DFT results

Task: estimate the PBEsol result for FeB4 (space group Pnnm).
Answer: electronic DOS in a window of about ±0.2 eV centered on the Fermi energy 0.330 states/eV per atom

Q: What does PBE give for trigonal SiGe (space group P-3m1, #164) (+0.8% biaxial strain parallel to (11-20)) (remark: without LO-TO splitting)?
A: The highest Γ-point phonon frequency is 462 cm-1.
Experiment gives Si0.5Ge0.5 (diamond-type random alloy, Fd-3m) a highest zone-centre phonon of 490 cm⁻¹ (film, 300 K, Raman scattering).

Q: What does SevenNet-0 (machine-learned potential) give for tetragonal InYAl2N4 (space group P-42m, #111)?
A: The average volume per atom is 13.8 Å³ per atom.

Q: What does PBEsol give for tetragonal CsKMgSe2 (space group P-4m2, #115)?
A: The average volume per atom is 33.5 Å³ per atom.

Q: What does revPBE give for WGeSi (space group I4mm) (+1.5% biaxial strain in the (001) plane)?
A: The average volume per atom is 15.0 Å³ per atom.

Task: estimate the WC result for rhombohedral HfNbCN (space group R3m, #160) (ε_[0001] = -0.5%, uniaxial).
Answer: electronic DOS in a window of about ±0.2 eV centered on the Fermi energy 0.337 states/eV per atom and average band velocity magnitude at E_F 6.586 10⁵ m/s

Q: What does LDA give for monoclinic RbYAl8 (space group C2/m, #12) (+0.5% biaxial strain parallel to (010))?
A: The cell parameter a is 12.04 Å, the lattice constant b is 4.331 Å, the c is 8.592 Å, the crystal density is 3.106 g/cm³, the avg. NN distance r_NN is 2.719 Å and the shortest Rb–X distance (X in the first shell) is 3.381 Å.

Q: What does PBE give for tetragonal WSnO4 (space group P4/mmm, #123) (-2.4% biaxial strain parallel to (110))?
A: The average volume per atom is 10.4 Å³ per atom.
In the lab, unstrained WSnO4 (Pnna) shows a volume of 13.65 Å³/atom (diffraction).

Task: estimate the SevenNet-0 (machine-learned potential) result for rhombohedral ScMnC2 (space group R-3m, #166) (remark: doubtful: it relaxed to a cell whose proportions differ from the given one's by over 8%).
Answer: lowest zone-centre optic mode frequency (negative when imaginary) 155.6 cm-1

Q: What does PBE give for hexagonal ZrOs2 (space group P63/mmc, #194) (3 GPa)?
A: The electronic DOS in a window of about ±0.4 eV centered on the Fermi energy is 0.908 states/eV per atom.

Q: What does PBEsol give for 8H-SiC (space group P63mc)?
A: The calculated smallest direct gap is 2.745 eV.
Experimentally, SiC (cubic, F-43m) has a smallest direct gap of 6.0 eV (300 K).

Q: What does optB88-vdW give for trigonal InGaAlP3 (space group P3m1, #156)?
A: The E_f is -0.42 eV atom⁻¹.

Task: estimate the PBE result for monoclinic ZrHf3Si4 (space group Pm, #6) (-1.2% biaxial strain parallel to (001)).
Answer: electronic DOS in a window of about ±0.2 eV centered on the Fermi energy 0.235 states/eV per atom, strain-induced change in total energy 4.496 meV/atom and average in-plane stress (tensile positive) -3.427 GPa

Q: What does r²SCAN give for an isolated sheet of SnBrI (keeping the PbBrI lattice) (remark: doubtful)?
A: The electron affinity is 3.82 eV.

Q: What does LDA give for GaAlN2 (space group P3m1)?
A: The calculated electronic band gap is 2.90 eV.

Q: What does PBE+D3(BJ) give for tetragonal CdTeMoO6 (space group P-421m, #113) (+2% biaxial strain parallel to (001))?
A: The strain-induced change in total energy is 5.820 meV/atom and the average in-plane stress (tensile positive) is 3.146 GPa.

Task: estimate the PBEsol result for Ag2NiGeTe4 (space group I-42m).
Answer: crystal density 7.773 g/cm³, avg. NN distance r_NN 2.621 Å, cell parameter a 7.912 Å, c 5.852 Å and ⟨d⟩ from the Ni site to its 4 NNs 2.462 Å

Q: What does PBEsol give for orthorhombic Ta2O5 (space group Pmmn, #59)?
A: The lowest zone-centre optic mode frequency (negative when imaginary) is 14.95 cm-1, the direction-averaged optical dielectric constant is 5.491 and the mean long-wavelength refractive index is 2.343.
In experiments on Ta2O5 (phase not stated), the electronic permittivity is 4.84 (from refractive index squared) and the refractive index is 2.28 (at 400 nm).

Task: estimate the BLYP result for rhombohedral Ru4GeSi3 (space group R3, #146).
Answer: E_f -0.29 eV atom⁻¹

Q: What does PBE give for trigonal IrRhCo8 (space group P3m1, #156)?
A: The cell parameter a is 2.587 Å, the c is 20.36 Å, the crystal density is 10.79 g/cm³, the avg. NN distance r_NN is 2.500 Å, the shortest Ir–X distance (X in the first shell) is 2.587 Å and the distance from iridium to the furthest atom in its first coordination sphere is 2.623 Å.

Q: What does PBE give for rhombohedral SnPbSSe (space group R3m, #160)?
A: The E_f is -0.47 eV atom⁻¹.

Task: estimate the PBE+D3(BJ) result for HgZnS2 (space group P63mc) (+1.5% uniaxial strain along [1-100]).
Answer: electron band mass 0.09 m0

Q: What does PBE give for rhombohedral MgRuP2 (space group R3m, #160) (keeping the CdRuP2 lattice) (remark: doubtful: the average over energy may be far from the value at the Fermi level itself, and can even change the other way)?
A: The electronic DOS in a window of about ±0.2 eV centered on the Fermi energy is 0.902 states/eV per atom.

Task: estimate the PBEsol result for trigonal MgZn2O3 (space group P3m1, #156) (16 GPa) (remark: doubtful).
Answer: hole effective mass (harmonic mean over directions) 0.670 m0

Task: estimate the TPSS result for cubic BaTiO3 (uniaxial ε_[110] = -3.6%, ε_⊥ = 0) (remark: doubtful).
Answer: hole effective mass (harmonic mean over directions) 0.573 m0

Q: What does RPBE give for tetragonal Cd2HfPbO6 (space group I4/m, #87) (remark: doubtful: it includes the strain energy of another functional's geometry)?
A: The E_f is -1.40 eV atom⁻¹.

Task: estimate the PET-OMat-S (machine-learned potential) result for Mg2BiVN4 (space group I-4m2).
Answer: E_f -0.23 eV atom⁻¹

Task: estimate the PBEsol result for monoclinic Cu2InGaO4 (space group C2/m, #12) (7.5 GPa).
Answer: lowest zone-centre optic mode frequency (negative when imaginary) 97.12 cm-1

Q: What does AM05 give for tetragonal La2FeScO6 (space group P4/mmm, #123) (5 GPa)?
A: The net spin moment is 0.24 μB per atom.

Q: What does LDA give for orthorhombic In3Ga (space group Cmmm, #65) (remark: doubtful)?
A: The average band velocity magnitude at E_F is 10.97 10⁵ m/s.

Task: estimate the PBEsol+D3 result for tetragonal LaTeCl (space group P4/nmm, #129) (ε_[110] = -3.6%, uniaxial).
Answer: lowest zone-centre optic mode frequency (negative when imaginary) 62.22 cm-1

Task: estimate the LDA result for orthorhombic Mo3SnS8 (space group Imm2, #44) (+1.5% biaxial strain parallel to (010)).
Answer: electronic DOS in a window of about ±0.4 eV centered on the Fermi energy 0.229 states/eV per atom